Experiment gives Cu3NbSe4 (P-43m) a = 5.654 Å (powder).
Task: estimate the DFT-PBE result for sulvanite Cu3NbSe4 (P-43m, cubic).
Answer: lattice constant a 5.723 Å

When Ti4O7 (phase not stated) is measured, the optical gap is 0.25 eV (low-temperature phase, approximate, optical absorption onset).
Q: What does PBE0 give for Ti4O7 (P-1) (on the r2SCAN+U structure)?
A: The calculated band gap is 1.97 eV.

Task: estimate the revPBE+D3 result for SmAlO3 perovskite (remark: of the electrons alone, at long wavelengths).
Answer: refractive index 2.09 and birefringence 0.0427

Q: What does DFT-r2SCAN give for ZnAl2O4 spinel (Fd-3m) (on the r2SCAN+rVV10 structure)?
A: The electronic permittivity is 3.22.

Measurements on Na2In2GeS6 (Cc) find a band gap of 3.17 eV (powder, 298 K, UV-vis diffuse reflectance).
Task: estimate the r²SCANh result for monoclinic Na2In2GeS6 (Cc, monoclinic) (lattice parameters and atomic positions from r2SCAN+rVV10).
Answer: calculated least direct gap 3.38 eV

In the lab, CuSbS2 (Pnma) shows a volume of 20.70 Å³/atom (diffraction).
Task: estimate the r²SCAN+D3 result for chalcostibite CuSbS2 (Pnma).
Answer: volume 20.4 Å³/atom

Q: What does PBE0 give for monoclinic Na2CdGe2S6 (Cc, monoclinic) (r2SCAN-optimized structure)?
A: The calculated band gap is 4.12 eV.

Task: estimate the BLYP result for L12 FeNi3 (Pm-3m).
Answer: formation energy -0.09 eV/atom

Experimentally, CuNb3O8 (P21/c) has a = 7.536 Å (powder X-ray diffraction, on the paper's own axes).
Q: What does DFT-r2SCAN give for monoclinic CuNb3O8 (P2_1/c, monoclinic)?
A: The lattice constant a is 7.524 Å and the lattice constant c is 15.317 Å.

Experiment gives FeAl (Pm-3m) a volume of 12.32 Å³/atom (diffraction).
Q: What does rev-vdW-DF2 give for FeAl (Pm-3m)?
A: The volume is 11.7 Å³/atom.

Task: estimate the vdW-DF-cx result for hexagonal W5B21 (P6_3/m, hexagonal).
Answer: isotropic shear modulus 242 GPa, isotropic Young's modulus 567 GPa and isotropic Poisson's ratio 0.171

Task: estimate the PBE0 result for olivine-type Cd2GeO4 (r2SCAN-optimized structure).
Answer: calculated least direct gap 3.52 eV

Task: estimate the AM05 result for TlInP2Se6 (P-1) (remark: it relaxed far from the starting structure).
Answer: formation energy -0.29 eV/atom

As measured, SmBiW2O9 (Pnma) has a = 32.38, b = 5.664, c = 3.996 Å (293 K, diffraction, on the paper's own axes).
Task: estimate the BEEF-vdW result for orthorhombic SmBiW2O9 (Pnma, orthorhombic).
Answer: lattice constant a 32.907 Å, lattice constant b 5.746 Å and lattice constant c 4.077 Å

Experimentally, ZnGeAs2 (I-42d) has a transverse speed of sound of 2.73 km/s and a Debye temperature of 263 K (from elastic constants).
Q: What does AM05 give for chalcopyrite ZnGeAs2?
A: The longitudinal speed of sound is 4.76 km/s, the transverse speed of sound is 2.77 km/s and the Debye temperature is 321 K.

As measured, NbB (Cmcm) has a Debye temperature of 566 K (calorimetric, traces of Nb3B2, low-temperature specific heat).
Q: What does DFT-r2SCAN give for CrB-type NbB (Cmcm, orthorhombic)?
A: The Debye temperature is 768 K.